DFT results

gas-phase dissociative ionization e⁻ + AlMe2(PH3) → AlMe(PH3)⁺ + CH3 + 2 e⁻ | CCSD(T)//ωB97X-D3(BJ) (remark: not checked against measurements) | thermochemical onset at 0 K 8.83 eV
Br in place of one Si atom in the top plane of the Ru/Si-terminated CsCl-type RuSi(110) surface, Br relaxes off the site | rev-vdW-DF2 (remark: this method missed its lab check on pure metals) | Br_Si defect formation energy with chemical potentials fixed by gas-phase HBr minus ½ H<sub>2</sub> for Br and the elemental solid for Si 0.27 eV | E<sub>segr</sub> from a like site at 4.2 Å depth to this site (negative if exothermic) -4.45 eV
4H-SiC, boron dopant on a silicon site complexed with an oxygen dopant on a carbon site, 4H polytype, charge +1, on the Si site with 4 C at 1.88 to 1.89 Å and the C site with 4 Si at 1.88 to 1.90 Å, atom: O with 3 Si at 1.84 to 1.85 Å, part of the defect | r²SCAN ΔSCF (remark: such values missed their lab check) | O 1s XPS chemical shift vs. O on the C site (q = +2) -0.71 eV | initial-state term of ΔE<sub>B</sub>(O 1s) (reference: O on the C site, defect charge +2) -1.22 eV | core-hole screening contribution to the O 1s binding-energy shift with respect to substitutional O_C with charge +2 0.51 eV
wurtzite-structure (B4) CoO(0001) with 5.7 bridging OH per nm², standing in for the native oxide of cobalt, reaction Hacac → acac* + H* (by O-H scission; Hacac = acetylacetone (enol)), 1.40 nm² cell | HSE06-D3(BJ)//r²SCAN+rVV10 (remark: not checked against measurements) | reaction energy from the separated reactants to the adsorbed products -1.74 eV
gas-phase dissociation SnMe2(OH) → SnMe2 + OH | PBE0-D3(BJ)//ωB97X-D3(BJ) (remark: not checked against measurements) | bond dissociation energy D_0 2.80 eV
α-cristobalite SiO<sub>2</sub> (101) with silanol number α<sub>OH</sub> = 4.9 nm⁻² (single silanols), Cl atom (in CHCl2HfO2; bonded to Hf; one of 2 alike) of the adsorbed product of the step O-HfCl3* + HCOOH → O-HfCl2(O2CH)* + HCl (earlier: HfCl4 binds at O-H and loses Cl as HCl), coverage 0.61 per nm² | r²SCAN on r²SCAN+rVV10 geometries (remark: the product may have lower forms) | ground-state Bader charge of Cl -0.60 e | Bader charge on core-ionised Cl, counting the hole's positive charge 0.12 e | number of electrons gained by the adsorbate on core-hole formation from Bader analysis, which overestimates the charge transfer 0.15 | range of initial-state Cl 2p3/2 core-level shifts among like atoms (max − min) 0.25 eV
cubic Cu [Fm-3m], substitutional Ta-Cl pair (both on Cu sites), 108-site supercell, 4.58 Å apart, on lattice sites 4.37 Å apart, sharing 2 host neighbours | RPBE on rescaled r²SCAN geometries (remark: the same calculation in r2SCAN missed its lab check on indium's pairs in Cu and Ag; the interaction reaches far, so further shells and periodic images may matter) | E<sub>bind</sub> (> 0 attractive, < 0 repulsive) 0.088 eV
vacuum-separated HfO<sub>2</sub> (001) slab containing 6 cation planes and constructed from the antipolar orthorhombic structure (space group Pbca), indexed on a 10.0 × 5.2 × 5.0 Å cell, at +1.5% biaxial strain, bare | r²SCAN+rVV10 (remark: not checked against measurements) | average Bader charge on the cations of cation plane 1, counting inwards from the surface (mean of the two sides) 2.58 e | average Bader charge on the cations of cation plane 2, counting inwards from the surface (mean of the two sides) 2.66 e | average Bader charge on the cations of cation plane 3, counting inwards from the surface (mean of the two sides) 2.67 e
gaseous Si(NiPr2)⁺, singlet, cation of: (diisopropylamido)silicon | ωB97X-D3(BJ) | net Hirshfeld charge on the Si atom 0.55 e | Hirshfeld charge on the diisopropylamido ligand 0.46 e
InGaZnO4 [P2/m], interstitial O, Ga and Zn ordered in rows, charge +1, spin 1/2, about Cs symmetry, nucleus: In with 6 O at 2.09 to 2.27 Å, 2.99 Å from the atom with the most spin, mean of 2 alike | r²SCAN on HSE06 geometries (remark: the state is in doubt) | C<sub>Q</sub>(¹¹⁵In) 179 MHz | net spin within the atom's Voronoi cell 0.004 electrons
gaseous Zr(NEtMe)4, name: tetrakis(ethylmethylamido)zirconium (TEMAZ) | r²SCAN-D4//ωB97X-D3(BJ) (remark: not checked against measurements) | ionisation energy (vertical) 6.57 eV | adiabatic ionization energy 6.38 eV
D019 ZrNi3 [P63/mmc] | r2SCAN | unit-cell edge length a 5.268 angstrom | lattice parameter c 4.268 angstrom; vs expt.: a = 5.309, c = 4.303 Å (X-ray diffraction)
amorphous In-Ga-Zn-O (In:Ga:Zn = 4:1:1), In atom (bonded to 5 O; to 4 O without the defect; 3.97 Å from the defect) at an O vacancy (charge +2; the missing O was bonded to 2 In and 2 Ga; nearest metals Ga at 2.2 Å, In at 2.3 Å, In at 2.5 Å, Ga at 2.8 Å and Zn at 3.3 Å) | r2SCAN (remark: not checked against measurements; a learned potential made the glass; includes a lasting rearrangement of the glass; without the cell's charged background, about 0.2 eV higher per unit of positive charge; with the core hole its sign may differ) | In 1s BE shift (initial state only) vs. mean In BE of the defect-free film 0.38 eV | In 1s binding energy shift without final-state effects, relative to the same atom in the absence of the defect -0.31 eV
O vacancy near the amorphous Al<sub>2</sub>O<sub>3</sub>/amorphous In<sub>3</sub>GaZn<sub>2</sub>O<sub>8</sub> interface, 1.4 Å into the amorphous Al2O3 from interface 2, at a site bonded to 3 Al | r2SCAN (remark: one site in one model; shallow levels aren't counted; a nearby site is lower; a lower state of another sort isn't counted; includes a wider rearrangement of the stack; a lower structure may be missing) | stable defect charge from VBM to CBM of amorphous In<sub>3</sub>GaZn<sub>2</sub>O<sub>8</sub> 2 e
elementary step CH<sub>2</sub>CHCC* → CHCHCC* + H* on the Si-terminated (011) surface of PtSi (axes b < a < c) | harmonic transition-state theory on r²SCAN+rVV10//rev-vdW-DF2 (remark: the same calculation in rev-vdW-DF2 missed its lab check on barriers; the surface itself rearranges) | log10(k<sub>f</sub>/s⁻¹) at 200 °C 3.1 | log10(k<sub>f</sub>/s⁻¹) at 300 °C 5.0 | log10(k<sub>f</sub>/s⁻¹) at 400 °C 6.3
surface reaction CH<sub>2</sub>CNCH* + O* ⟶ CHCNCH* + OH* on the Ir(111) slab | optB88-vdW//rev-vdW-DF2 (remark: the same calculation in rev-vdW-DF2 missed its lab check) | transition-state energy relative to the separately adsorbed reactants 1.19 eV